We ran r²SCAN+D3(BJ) on C2H9N11O8 (space group C2/c, No. 15) (at 1 GPa) (remark: without LO-TO splitting) and found that its highest zone-center phonon frequency is 3615 cm-1.

When C7H9NO6S (space group P-1, No. 2) (at 1 GPa) is calculated with rVV10 (remark: without LO-TO splitting), the highest zone-center phonon frequency is 3141 cm-1.

When Au3Nb5 (space group P4/mmm, No. 123) is calculated with r2SCAN (remark: without LO-TO splitting), the highest zone-center phonon frequency is 237 cm-1.

We ran rVV10 on Ni2Se6V (space group C2/m, No. 12) (remark: without LO-TO splitting) and found that its highest zone-center phonon frequency is 255 cm-1.

When BaBi (space group P6_3/mmc, No. 194) is calculated with vdW-DF-C09 (remark: without LO-TO splitting), the highest zone-center phonon frequency is 101 cm-1.

When C3H6N8O (space group P2_1/c, No. 14) (at 4 GPa) is calculated with PET-OMat-S+D3(BJ) (machine-learned potential) (remark: without LO-TO splitting), the highest zone-center phonon frequency is 3361 cm-1.

We ran PBEsol on MgTi3Co4 (space group R-3m) (remark: without LO-TO splitting) and found that its highest zone-center phonon frequency is 347 cm-1.

When Ti3Pt (space group Cmcm) is calculated with r2SCAN (remark: without LO-TO splitting), the highest zone-center phonon frequency is 278 cm-1.

When Ag2CuAl4 (space group R3m) is calculated with EAM (force field) (remark: doubtful: it relaxed to a cell whose proportions differ from the given one's by over 8%; without LO-TO splitting), the highest zone-center phonon frequency is 282 cm-1.

We ran PBEsol on Ag2Li7 (space group P-31m, No. 162) (remark: without LO-TO splitting) and found that its highest zone-center phonon frequency is 382 cm-1.

When O2Si (space group I4_1/amd, No. 141) (started as I41/amd) is calculated with PBEsol (remark: without LO-TO splitting), the highest zone-center phonon frequency is 1233 cm-1. In the lab, O2Si (P42/mnm) shows a highest zone-centre phonon of 966.2 cm⁻¹ (Raman).

We ran HSE06 on Al4InGaN2 (space group P-6m2) (remark: without LO-TO splitting) and found that its highest zone-center phonon frequency is 500 cm-1.

When CoS2Ti6 (space group P-62m, No. 189) is calculated with SevenNet-l3i5 (machine-learned potential) (remark: without LO-TO splitting), the highest zone-center phonon frequency is 321 cm-1.

We ran BEEF-vdW on In2WBr6 (space group Fm-3m) (remark: without LO-TO splitting) and found that its highest zone-center phonon frequency is 204 cm-1.

We ran PET-MAD-S 1.6 (machine-learned potential) on Cd3HgS2Te2 (space group Pmm2, No. 25) (remark: without LO-TO splitting) and found that its highest zone-center phonon frequency is 252 cm-1.

We ran MACE-MPA-0 (machine-learned potential) on Co2NiSi3Ti3 (space group Amm2, No. 38) (remark: without LO-TO splitting) and found that its highest zone-center phonon frequency is 407 cm-1.